{"compound": "Mo1 O9 Te2", "space_group": "Cmmm, No. 65", "system": "pressure: 9 GPa", "method": "PBEsol", "volume [Å³ per atom]": 13.9}
{"compound": "Cu3 O4 Sn1", "space_group": "P3m1, No. 156", "method": "PET-OMat-S (machine-learned potential)", "volume [Å³ per atom]": 13.5}
{"compound": "In2 La1 Sn1", "space_group": "P4/mmm, No. 123", "method": "PBE", "volume [Å³ per atom]": 27.7}
{"compound": "Ni1 Sc1", "space_group": "Pm-3m, No. 221", "system": "(001) plane strained biaxially by +3%, remaining dimensions unchanged", "method": "LDA", "mean Fermi velocity [10⁵ m/s]": 6.000, "energy relative to the unstrained cell [meV/atom]": 22.20, "mean in-plane stress, positive in tension [GPa]": 7.804}
{"compound": "Mo2 S1 Se7 W2", "space_group": "Pm, No. 6", "method": "r²SCAN+D3(BJ)", "shortest distance from S to its first shell of neighbours [Å]": 2.408, "longest distance from S to its first shell of neighbours [Å]": 2.416}
{"compound": "AuAg2Cl3", "space_group": "Cmcm", "method": "PBEsol", "volume [Å³ per atom]": 21.2}
{"compound": "Hg2 La1", "space_group": "P6/mmm, No. 191", "method": "r²SCAN+SOC", "density of states within about 0.2 eV of the Fermi level [states/eV per atom]": 0.728, "mean Fermi velocity [10⁵ m/s]": 5.029}
{"compound": "MgAl", "space_group": "P2/m", "system": "+1% uniaxial strain along [001]", "method": "PBEsol", "longest distance from Mg to its first shell of neighbours [Å]": 3.511, "mean transverse strain [%]": -0.255}
{"compound": "Cd2 S3 Se1 Zn2", "space_group": "P3m1, No. 156", "method": "WC", "hole mass (harmonic mean over directions) [m_e]": 0.312}
{"compound": "Ge1 In1", "space_group": "Pm-3m, No. 221", "method": "PBE", "density of states within about 0.2 eV of the Fermi level [states/eV per atom]": 0.507, "mean Fermi velocity [10⁵ m/s]": 11.97, "elastic constant C11 [GPa]": 42.33, "elastic constant C12 [GPa]": 50.07, "elastic constant C44 [GPa]": 9.37}
{"compound": "Al1 As3 Ga2", "space_group": "P3m1, No. 156", "system": "(0001) biaxial strain, ε = -0.75%", "method": "rSCAN", "hole mass (harmonic mean over directions) [m_e]": 0.172}
{"compound": "AuPb4", "space_group": "Ccce", "system": "started as Aea2", "method": "MS2", "density of states within about 0.2 eV of the Fermi level [states/eV per atom]": 0.477, "energy relative to the Ccce structure [meV/atom]": 0.000}
{"compound": "Al1 As3 In2", "space_group": "Imm2, No. 44", "system": "same cell size and shape as In₂AlP₃", "method": "revPBE", "theoretical band gap [eV]": 1.07}
{"compound": "Nb2O5", "space_group": "Pmmn", "method": "AM05", "volume [Å³ per atom]": 14.0, "observed": "Nb2O5 (C2/c): volume 11.91 Å³/atom (diffraction)"}
{"compound": "L10 FePd", "system": "pressure: 7.5 GPa", "method": "r2SCAN", "remark": "without LO-TO splitting", "top optical phonon [cm⁻¹]": 270}
{"compound": "Ga5 In1 Te6", "system": "ultrathin sheet, biaxial in-plane strain ε = -1.2%", "method": "r2SCAN", "electron affinity [eV]": 3.44}
{"compound": "Re2 S1 Se7 W2", "space_group": "P3m1, No. 156", "system": "same cell size and shape as W₂Sn₂SSe₇", "method": "r2SCAN", "density of states within about 0.4 eV of the Fermi level [states/eV per atom]": 0.331}
{"compound": "MgNi2O4", "space_group": "Fd-3m", "system": "spins alternating (001) planes", "method": "PBEsol", "volume [Å³ per atom]": 9.8}
{"compound": "Cu1 Se4 W1", "space_group": "P-1, No. 2", "method": "PBE", "density of states within about 0.4 eV of the Fermi level [states/eV per atom]": 0.489}
{"compound": "In2 N5 Sc3", "space_group": "I4/mmm, No. 139", "system": "(001) plane strained biaxially by +1.5%, remaining dimensions unchanged", "method": "r²SCAN+D3(BJ)", "lowest optical phonon at the zone centre (negative if imaginary) [cm⁻¹]": 109.3}
{"compound": "Hf1 Sc3", "space_group": "P-6m2, No. 187", "method": "LDA", "elastic constant C13 [GPa]": 43.14, "elastic constant C33 [GPa]": 127.9, "elastic constant C44 [GPa]": 35.89, "Poisson's ratio (Hill average)": 0.274, "longitudinal speed of sound in a polycrystal [km/s]": 4.632, "transverse speed of sound in a polycrystal [km/s]": 2.586}
{"compound": "O4 Si1 Ti1", "space_group": "P2, No. 3", "system": "+1.5% uniaxial strain parallel to [001]", "method": "SevenNet-l3i5 (machine-learned potential)", "lowest optical phonon at the zone centre (negative if imaginary) [cm⁻¹]": 24.02}
{"compound": "VNb3P4", "space_group": "Pmm2", "method": "PET-OMat-S (machine-learned potential)", "energy of formation [eV per atom]": -0.91}
{"compound": "Ag2 As1 I1 Pb1", "space_group": "P3m1, No. 156", "method": "MACE-MPA-0 (machine-learned potential)", "elastic constant C44 [GPa]": 7.93, "Poisson's ratio (Hill average)": 0.356, "longitudinal speed of sound in a polycrystal [km/s]": 2.440, "transverse speed of sound in a polycrystal [km/s]": 1.153, "elastic Debye temperature [K]": 125.1}
{"compound": "Cu2Sc3GaO8", "space_group": "R-3m", "system": "-3% biaxial strain in the (11-20) plane", "method": "PBE", "remark": "doubtful", "energy relative to the unstrained cell [meV/atom]": 12.58}
{"compound": "As1 Ga1 In3 Sb3", "space_group": "Pmm2, No. 25", "system": "-0.8% uniaxial strain parallel to [010]", "method": "PBEsol", "volume [Å³ per atom]": 31.4}
{"compound": "orthorhombic perovskite BaTiO₃", "system": "(001) biaxial strain, ε = +1.2%", "method": "PBE0", "theoretical smallest direct gap [eV]": 4.801, "observed": "unstrained BaTiO3 (tetragonal, P4mm): smallest direct gap 3.05 eV (single crystal, 298 K, from k^2 extrapolation, optical absorption edge)"}
{"compound": "H2 Li1 N1", "space_group": "P4₂/ncm, No. 138", "method": "PBE+D3(BJ)", "volume [Å³ per atom]": 7.0, "observed": "H2 Li1 N1 (I-4): volume 8.13 Å³/atom (diffraction)"}
{"compound": "Ta2O5", "space_group": "Pbam", "method": "PBEsol", "lowest optical phonon at the zone centre (negative if imaginary) [cm⁻¹]": 51.56, "mean electronic relative permittivity": 3.998, "long-wavelength refractive index (mean over directions)": 1.999, "observed": "Ta2O5 (phase not stated): electronic permittivity 4.84 (refractive index squared), refractive index 2.24 (single crystal, at 514.5 nm)"}
{"compound": "Pb5S3Te2", "space_group": "R-3m", "system": "+0.8% biaxial strain in the (0001) plane", "method": "PBE", "remark": "doubtful", "hole mass (harmonic mean over directions) [m_e]": 0.141}
{"compound": "Ag2 S6 Sn1 W1", "space_group": "R3, No. 146", "method": "MACE-MPA-0 (machine-learned potential)", "remark": "without LO-TO splitting", "top optical phonon [cm⁻¹]": 376}
{"compound": "Bi2 Mg1 O6 Sn1", "space_group": "Cm, No. 8", "method": "HSE06", "remark": "doubtful: the step to a band edge, which was taken from another method's bands, may not hold here", "theoretical smallest direct gap [eV]": 4.295}